{"compound": "layered LiTiS2", "space_group": "P-3m1", "method": "DFT-PBE", "near-Fermi-level density of states (DOS, window half-width ≈ 0.2 eV) [states/eV per atom]": 0.535, "mean Fermi speed [10⁵ m/s]": 3.547}
{"compound": "Fe4RhCo3", "space_group": "P4/mmm", "system": "at 3 GPa", "method": "optB86b-vdW", "near-Fermi-level density of states (DOS, window half-width ≈ 0.2 eV) [states/eV per atom]": 0.877, "spin polarisation near the Fermi level [%]": -63.95, "largest on-site spin moment [μB]": 2.763}
{"compound": "WVSi2", "space_group": "Pmc2_1, #26", "system": "on the lattice of WTiSi2", "method": "DFT (LDA)", "magnetization M [μB per atom]": 0.04}
{"compound": "Ga6PAs5", "space_group": "P3m1, #156", "method": "DFT (r2SCAN)", "electron band mass [m₀]": 0.14}
{"compound": "EuSrSeTe", "space_group": "R3m", "system": "-4.5% uniaxial strain along [0001]", "method": "DFT-PBE", "mean Fermi speed [10⁵ m/s]": 1.264, "largest on-site spin moment [μB]": 6.609, "E(ε) − E(0) [meV atom⁻¹]": 10.03, "uniaxial stress (+ tensile, − compressive) [GPa]": -2.008}
{"compound": "MoWN2", "space_group": "P-6m2", "system": "+0.8% biaxial strain in the (10-10) plane", "method": "PET-MAD-S 1.6 (machine-learned potential)", "E(ε) − E(0) [meV atom⁻¹]": 1.986, "average in-plane stress (σxx + σyy)/2 (tensile > 0) [GPa]": 4.249}
{"compound": "TaPt3S6Se2", "space_group": "P2/m, #10", "system": "+2% biaxial strain in the (100) plane", "method": "optB88-vdW", "remark": "doubtful: the average over energy may be far from the value at the Fermi level itself, and can even change the other way", "near-Fermi-level density of states (DOS, window half-width ≈ 0.4 eV) [states/eV per atom]": 0.341}
{"compound": "ZrNbN2", "space_group": "P-3m1, #164", "method": "PET-OMAD-S (machine-learned potential)", "aggregate shear-wave velocity VS [km/s]": 4.045, "ΘD (elastic) [K]": 602.1}
{"compound": "VSi4C5", "space_group": "P3m1", "method": "DFT-PBEsol", "formation enthalpy [eV atom⁻¹]": -0.12}
{"compound": "ordered Hf0.5Zr0.25Ti0.25O2", "space_group": "P-42m, #111", "method": "DFT-PBE", "formation enthalpy [eV atom⁻¹]": -3.37}
{"compound": "ZrPbS", "space_group": "P4/nmm, #129", "system": "-4.5% biaxial strain in the (001) plane", "method": "PET-OMAD-S (machine-learned potential)", "E(ε) − E(0) [meV atom⁻¹]": 70.50, "average in-plane stress (σxx + σyy)/2 (tensile > 0) [GPa]": -13.13}
{"compound": "SbI3", "system": "isolated sheet", "method": "DFT (r2SCAN)", "remark": "without LO-TO splitting", "highest-frequency Γ mode without LO–TO splitting [cm-1]": 179}
{"compound": "Mg4CuSe5", "space_group": "I4/mmm", "method": "RPBE", "calculated energy gap [eV]": 0.00}
{"compound": "ZrGeO4", "space_group": "Cmmm", "system": "at 1.5 GPa", "method": "GW (G0W0@PBE)", "calculated Eg (direct) [eV]": 2.862}
{"compound": "ordered Ta0.25Nb0.75Se2", "space_group": "P3m1, #156", "method": "PBE+D3(BJ)", "formation enthalpy [eV atom⁻¹]": -0.85}
{"compound": "Ta2NbC3", "space_group": "Immm, #71", "system": "+5.4% shear strain between [100] and [010]", "method": "DFT-PBE", "mean nearest-neighbour distance [Å]": 2.234, "shortest Ta–X distance (X in the first shell) [Å]": 2.232, "distance from tantalum to the furthest atom in its first coordination sphere [Å]": 2.241}
{"compound": "WSSe", "space_group": "P3m1", "method": "PET-OMAD-S+D3(BJ) (machine-learned potential)", "volume per atom [Å3/atom]": 17.7}
{"compound": "IrSi2", "space_group": "Fm-3m", "method": "optB88-vdW", "near-Fermi-level density of states (DOS, window half-width ≈ 0.2 eV) [states/eV per atom]": 0.371, "mean Fermi speed [10⁵ m/s]": 7.383}
{"compound": "NiO", "space_group": "Fm-3m, #225", "system": "-2.4% biaxial strain in the (001) plane", "method": "MACE-MPA-0 (machine-learned potential)", "volume per atom [Å3/atom]": 9.3, "experimental value": "unstrained NiO (Fm-3m): volume = 9.11 Å³/atom (diffraction)"}
{"compound": "WPBr", "space_group": "P-6m2, #187", "system": "at 1 GPa", "method": "r2SCAN+rVV10", "near-Fermi-level density of states (DOS, window half-width ≈ 0.2 eV) [states/eV per atom]": 0.912}
{"compound": "RuVCN", "space_group": "P63mc", "method": "revTPSS", "near-Fermi-level density of states (DOS, window half-width ≈ 0.2 eV) [states/eV per atom]": 0.660}
{"compound": "ordered H2Mg0.5Cd0.5O2", "system": "isolated sheet", "method": "DFT (r2SCAN)", "valence band maximum below the vacuum level [eV]": 4.43}
{"compound": "AsI3", "space_group": "R-3, #148", "system": "at 1 GPa", "method": "DFT (LDA)", "calculated energy gap [eV]": 1.81, "experimental value": "AsI3 (R-3) at ambient pressure: band gap = 2.31 eV (90 K, indirect, optical absorption)"}
{"compound": "ScGe2TaO6", "space_group": "Fm-3m", "method": "DFT-PBEsol", "volume per atom [Å3/atom]": 12.7}
{"compound": "ordered Ta0.25Nb0.75N", "space_group": "Pmm2, #25", "system": "-1.5% biaxial strain in the (001) plane", "method": "DFT-PBEsol", "volume per atom [Å3/atom]": 10.2}
{"compound": "TiNiSi2", "space_group": "P4/mmm", "method": "DFT-PBEsol", "formation enthalpy [eV atom⁻¹]": -0.60}
{"compound": "simple cubic Sb", "system": "at 1.5 GPa", "method": "DFT-PBEsol", "near-Fermi-level density of states (DOS, window half-width ≈ 0.2 eV) [states/eV per atom]": 0.467, "mean Fermi speed [10⁵ m/s]": 16.33}
{"compound": "Si3Ge5", "space_group": "Cm", "method": "PBE0", "calculated Eg (direct) [eV]": 1.508}
{"compound": "TiFeO3", "space_group": "R3c", "method": "DFT-PBE", "remark": "doubtful: it includes the strain energy of another functional's geometry", "formation enthalpy [eV atom⁻¹]": -2.19, "experimental value": "TiFeO3 (ilmenite, R-3): formation enthalpy = -1231.3 kJ/mol (298 K)"}
{"compound": "cubic LaAlO3", "space_group": "Pm-3m", "system": "-1.6% uniaxial strain along [111]", "method": "DFT (r2SCAN)", "calculated energy gap [eV]": 3.99, "experimental value": "unstrained LaAlO3 (perovskite): band gap = 5.6 eV (d-state bandgap)"}
{"compound": "ordered Sn0.5Ge0.5", "space_group": "R-3m, #166", "method": "MS2", "near-Fermi-level density of states (DOS, window half-width ≈ 0.2 eV) [states/eV per atom]": 0.153, "mean Fermi speed [10⁵ m/s]": 4.934}
{"compound": "PbZnSSe", "space_group": "P3m1", "system": "on the lattice of PbCdSSe", "method": "PBE+U", "directionally averaged hole effective mass (harmonic mean) [m₀]": 0.650}